Calculated properties

compound, space group, system, theory, result, experiment
Na2BiSbTe4, "C2/m, monoclinic", -, PET-OMat-S (machine-learned potential), volume per atom 33.1 Å³ per atom, -
MnFePd3Ni3, "P-4m2, tetragonal", -, SevenNet-0 (machine-learned potential), volume per atom 13.1 Å³ per atom, -
chromium diantimonide, "Pnn2, orthorhombic", "uniaxial [010] strain of -3.6%, laterally clamped", PBE, calculated band gap 0.00 eV, "unstrained CrSb2 (orthorhombic marcasite, Pnnm): band gap 0.14 eV (electrical resistivity)"
ordered Na3OCl0.5I0.5, "P4/mmm, tetragonal", -, MACE-MPA-0 (machine-learned potential), Voigt–Reuss–Hill shear modulus 21.84 GPa; modulus of elasticity (Hill average) 52.50 GPa; C11 56.87 GPa; C12 16.37 GPa; C13 15.44 GPa; C33 56.08 GPa, -
LaSi2TaO8, "I-4m2, tetragonal", -, PBEsol, volume per atom 11.8 Å³ per atom, -
MnFe2PdB2, "Cmm2, orthorhombic", +2% biaxial strain parallel to (100), PBEsol, volume per atom 9.7 Å³ per atom, -
Fe2Co5, "I4/mmm, tetragonal", "-1.5% (001) biaxial strain, out-of-plane dimension fixed", PET-OMat-S (machine-learned potential), ΔE vs. the undeformed cell 4.939 meV per atom; direction-averaged in-plane stress σ_ip (positive for tension) -4.565 GPa, -
SnAl6, C2/m, -, PBEsol, calculated band gap 0.00 eV, -